DFT (PBEsol) run on trigonal WMoN₂ in P3m1, under 4 GPa finished: mean atomic volume = 9.8 A^3/atom
SevenNet-l3i5 (machine-learned potential) run on trigonal CoPd₂Si₆ in P3̄m1 (remark: doubtful: it relaxed to a cell whose proportions differ from the given one's by over 8%) finished: lowest optical-branch frequency at the BZ center (negative for an imaginary mode) = 46.17 cm⁻¹
DFT (PBEsol) run on Pt3NiGeSi3 in Pm, at 16 GPa finished: a-axis length = 5.336 Å, lattice parameter b = 3.489 Å, c = 5.797 Å, volumetric mass density = 12.32 g/cm^3, average nearest-neighbor distance ⟨dNN⟩ = 2.340 Å
PBE+D3(BJ) run on trigonal HgZnSe₂ in P3m1, P3m1 atomic arrangement with 38% mixed pairs (remark: doubtful: it includes the strain energy of another functional's geometry) finished: total energy minus that of the P3m1 configuration in which 25% of pairs are unlike = -1.338 meV atom⁻¹
DFT (PBEsol) run on cubic lead hafnate in Pm3̄m (remark: doubtful) finished: hole effective mass (harmonic mean over directions) = 1.610 mₑ
DFT (PBEsol) run on Nb4Zn3Ga6Si3 in Pmm2 finished: mean atomic volume = 14.9 A^3/atom
PET-MAD-S 1.6 (machine-learned potential) run on Mo3WS8, sheet, +1.6% biaxial strain in its plane finished: strain energy per atom = 8.439 meV atom⁻¹, mean normal membrane stress (tension positive) = 2.723 N/m
PBE0@PBE run on trigonal Cd₄SeTe₃ in P3m1, under biaxial strain of -1% in the (0001) plane finished: calculated direct band gap = 1.659 eV
DFT (PBEsol) run on cubic K2TeCl6 in Fm-3m, at 2 GPa finished: mean atomic volume = 25.8 A^3/atom; vs experiment: K2TeCl6 (Fm-3m) at ambient pressure: volume 28.96 Å³/atom (diffraction)
DFT (PBEsol) run on fergusonite yttrium niobate, uniaxial strain ε = +0.75% along [001] finished: static k value = 20.9
DFT (PBEsol) run on trigonal InGaPSb in P3m1 finished: a-axis length = 4.198 Å, c = 7.068 Å, volumetric mass density = 5.191 g/cm^3, average nearest-neighbor distance ⟨dNN⟩ = 2.551 Å, shortest Ga–neighbor distance in the first coordination shell = 2.504 Å, distance from gallium to the furthest atom in its first coordination sphere = 2.656 Å
r2SCAN+D3(BJ) run on rhombohedral Li₄TaBiNb₂O₁₂ in R3, uniaxial strain ε = +1.5% along [0001] finished: mean atomic volume = 10.7 A^3/atom
DFT (PBEsol) run on boron nitride, ultrathin sheet finished: calculated direct band gap = 4.632 eV
DFT (PBE) run on In4Sb3Bi in P-4m2 (remark: doubtful) finished: polycrystalline shear modulus in the Voigt-Reuss-Hill approximation = 12.97 GPa, Young's modulus E in the Hill approximation = 34.62 GPa, elastic stiffness coefficient c11 = 57.73 GPa, elastic stiffness coefficient c12 = 18.19 GPa, elastic stiffness coefficient c13 = 28.80 GPa, elastic stiffness coefficient c33 = 46.53 GPa
DFT (PBEsol) run on InGaTe2 in I4/mcm, +3.6% biaxial strain in the (001) plane, other dimensions held finished: lowest optical-branch frequency at the BZ center (negative for an imaginary mode) = -39.41 cm⁻¹
HSE06@PBE run on tetragonal PbCaHf₂O₆ in P4/mmm finished: calculated direct band gap = 4.680 eV